Calculated properties

We ran r2SCAN meta-GGA on ThNI (P4/nmm) and found that its magnetic moment per atom is 0.00 μB per atom.
When Pa2Ru2In (P4/mbm) is calculated with r2SCAN meta-GGA, the magnetic moment per atom is 0.00 μB per atom.
When tungsten thiotetrabromide (P-1) is calculated with DFT (PBE), the theoretical density is 3.48 g/cc, the energy relative to competing phases is 3 meV/atom and the crystal binding energy relative to isolated atoms is 3.34 eV per atom. In experiments on WSBr4 (P21/c), the density is 5.06 g/cm³ (single crystal, X-ray density, X-ray diffraction).
We ran r2SCAN meta-GGA on Lu2NbO5(OH) (P1) and found that its heat of formation is -3.16 eV per atom.
When LiEu2Ge3 (C2/m) is calculated with r2SCAN meta-GGA, the theoretical density is 6.39 g/cc, the energy relative to competing phases is 28 meV/atom, the crystal binding energy relative to isolated atoms is 3.61 eV per atom and the DOS(E_F) is 0.51 per eV per atom.
When CsGaS2 (I222) is calculated with r2SCAN+rVV10, the magnetic moment per atom is 0.00 μB per atom.
We ran r2SCAN meta-GGA on FeU2N2 (I4/mmm) and found that its maximum on-site magnetic moment is 1.99 Bohr magnetons, its magnetization is 0.47 T and its magnitude of the spin polarization at the Fermi level is 67 %.
When SrBe4O5 (P1) is calculated with r2SCANh, the theoretical energy band gap is 5.53 eV.
When AgPb2SbTe4 (P4/mmm) is calculated with HSE06 with spin-orbit coupling, the theoretical energy band gap is 0.00 eV.
We ran DFT (PBE) on sodium niobate (Pm-3m) and found that its magnetic moment per atom is 0.00 μB per atom.
We ran r2SCAN meta-GGA on LiCaSbO4 (P2/m) and found that its magnetic moment per atom is 0.00 μB per atom.
When Zr2Ir2BiSb (P3m1) is calculated with HSE06 hybrid DFT, the theoretical energy band gap is 1.52 eV.
We ran r2SCAN meta-GGA on Re4CoOsIr2 (Amm2) and found that its V/N is 13.9 Å³/atom.
When inverse spinel Zn2SnO4 (Imma) is calculated with r2SCAN meta-GGA, the theoretical E_g (direct) is 1.59 eV.
When ScPtAl2 (Cmcm) is calculated with r2SCAN meta-GGA, the V/N is 17.3 Å³/atom.
When ThSi2-type gadolinium disilicide is calculated with r2SCAN meta-GGA, the bulk modulus is 89 GPa.
When ordered GaSe0.5S0.5 (P63mc) is calculated with r2SCAN meta-GGA, the theoretical density is 4.31 g/cc, the energy relative to competing phases is 11 meV/atom and the crystal binding energy relative to isolated atoms is 3.51 eV per atom.
We ran HSE06 hybrid DFT on Na4AsI (I41/amd) and found that its theoretical energy band gap is 1.32 eV.
When Cu2ZnTcO6 (P-1) is calculated with r2SCAN meta-GGA, the theoretical density is 5.96 g/cc, the energy relative to competing phases is 76 meV/atom and the crystal binding energy relative to isolated atoms is 4.43 eV per atom.
When vanadium diiodide (Pbcn) is calculated with r2SCAN meta-GGA, the V/N is 31.6 Å³/atom.
When NaMoF6 (C2/m) is calculated with r2SCAN+U, the V/N is 16.5 Å³/atom. Experimentally, NaMoF6 (Fm-3m) has a volume of 17.19 Å³/atom (diffraction).
When vanadium triiodide (Cmcm) is calculated with r2SCAN+rVV10, the V/N is 35.9 Å³/atom.
When RuV2O6 (P42/mnm) is calculated with r2SCAN+U, the theoretical density is 5.46 g/cc and the energy relative to competing phases is 19 meV/atom.
We ran r2SCAN meta-GGA on lithium orthothiostannate (I-42m) and found that its V/N is 21.5 Å³/atom.
We ran rev-vdW-DF2 on GeAs4Te7 (P-3m1) and found that its theoretical density is 6.28 g/cc and its energy relative to competing phases is 3 meV/atom.
When CaBe(CO3)2 (C2) is calculated with HSE06 hybrid DFT, the heat of formation is -2.17 eV per atom.
When CuCdBS3 (Cc) is calculated with HSEsol, the heat of formation is -0.55 eV per atom.
When Cs2NaLaSb2 (P-4m2) is calculated with r2SCAN meta-GGA, the theoretical density is 4.26 g/cc, the energy relative to competing phases is -12 meV/atom and the crystal binding energy relative to isolated atoms is 2.81 eV per atom.
When MnCrTe2I (Pnma) is calculated with r2SCAN meta-GGA, the heat of formation is -0.56 eV per atom.
When CsAu2F7 (C2/c) is calculated with r2SCAN meta-GGA, the theoretical E_g (direct) is 2.25 eV.
When Ba2Fe2O5 (I-42m) is calculated with HSE06 hybrid DFT, the theoretical E_g (direct) is 3.20 eV.
We ran r2SCAN+rVV10 on lithium zinc phosphide (P63mc) and found that its theoretical density is 3.86 g/cc, its energy relative to competing phases is 37 meV/atom and its crystal binding energy relative to isolated atoms is 2.89 eV per atom.